{"formula": "B2 AlRu", "sg": "Pm-3m", "experiment": "shear modulus 106 GPa (polycrystal, experimental column of Table 8), Young's modulus 271 GPa (polycrystal, experimental column of Table 8)", "xc": "PBEsol", "electronic density of states near the Fermi level (within about 0.2 eV) [states/eV per atom]": 0.797, "Fermi-surface average of v_F [10⁵ m/s]": 5.551, "Hill shear modulus [GPa]": 114.3, "Young's modulus E in the Hill approximation [GPa]": 292.2, "stiffness matrix element C11 [GPa]": 335.9, "stiffness matrix element C12 [GPa]": 160.8}
{"formula": "WFe₂Al", "sg": "Fm3̄m", "xc": "PBE", "remark": "not the ground state", "electronic density of states near the Fermi level (within about 0.2 eV) [states/eV per atom]": 0.807, "Fermi-surface average of v_F [10⁵ m/s]": 1.827, "spin polarization near the Fermi level [%]": 89.04, "maximum site-projected spin moment [Bohr magnetons]": 0.544}
{"formula": "L12 YIn₃", "xc": "r²SCAN", "electronic density of states near the Fermi level (within about 0.2 eV) [states/eV per atom]": 0.420, "Fermi-surface average of v_F [10⁵ m/s]": 7.581}
{"formula": "Sr₂HfNbO₆", "sg": "P4/mmm", "xc": "rSCAN", "electronic density of states near the Fermi level (within about 0.2 eV) [states/eV per atom]": 0.254}
{"formula": "CaIn", "sg": "Pm3̄m", "case": "+2% uniaxial strain along [111], other dimensions held", "xc": "LAK", "electronic density of states near the Fermi level (within about 0.2 eV) [states/eV per atom]": 0.435, "Fermi-surface average of v_F [10⁵ m/s]": 9.795}
{"formula": "Au₃Sn₃Si", "sg": "Cm", "xc": "r2SCAN+rVV10", "electronic density of states near the Fermi level (within about 0.2 eV) [states/eV per atom]": 0.334}
{"formula": "Co3Ag", "sg": "Pmmm", "case": "+1.5% biaxial strain in the (001) plane", "xc": "r²SCAN", "electronic density of states near the Fermi level (within about 0.2 eV) [states/eV per atom]": 0.846, "Fermi-surface average of v_F [10⁵ m/s]": 3.604, "spin polarization near the Fermi level [%]": -68.12, "maximum site-projected spin moment [Bohr magnetons]": 1.964}
{"formula": "Cr₂VAs₂I₂", "sg": "C2/m", "case": "+2% biaxial strain in the (001) plane, other dimensions held", "xc": "PBEsol", "remark": "doubtful", "electronic density of states near the Fermi level (within about 0.2 eV) [states/eV per atom]": 0.342, "spin polarization near the Fermi level [%]": 85.71}
{"formula": "PdPb₂", "sg": "I4/mcm", "case": "-3% uniaxial strain along [001]", "xc": "r²SCAN", "electronic density of states near the Fermi level (within about 0.2 eV) [states/eV per atom]": 0.487}
{"formula": "fcc ruthenium", "experiment": "Ru (P63/mmc): shear modulus 172 GPa, Young's modulus 414 GPa (static)", "xc": "PBEsol", "electronic density of states near the Fermi level (within about 0.2 eV) [states/eV per atom]": 1.036, "Fermi-surface average of v_F [10⁵ m/s]": 6.998, "Hill shear modulus [GPa]": 206.7, "Young's modulus E in the Hill approximation [GPa]": 517.8, "stiffness matrix element C11 [GPa]": 529.5, "stiffness matrix element C12 [GPa]": 257.8}
{"formula": "NaLi₂CuMoSe₄", "sg": "P4̄2m", "xc": "PBE", "remark": "not the ground state; doubtful", "electronic density of states near the Fermi level (within about 0.2 eV) [states/eV per atom]": 0.256, "spin polarization near the Fermi level [%]": 87.02}
{"formula": "tungsten mononitride", "sg": "P6₃mc", "case": "on the lattice of NbN", "xc": "optB86b-vdW", "electronic density of states near the Fermi level (within about 0.2 eV) [states/eV per atom]": 0.833, "Fermi-surface average of v_F [10⁵ m/s]": 2.972}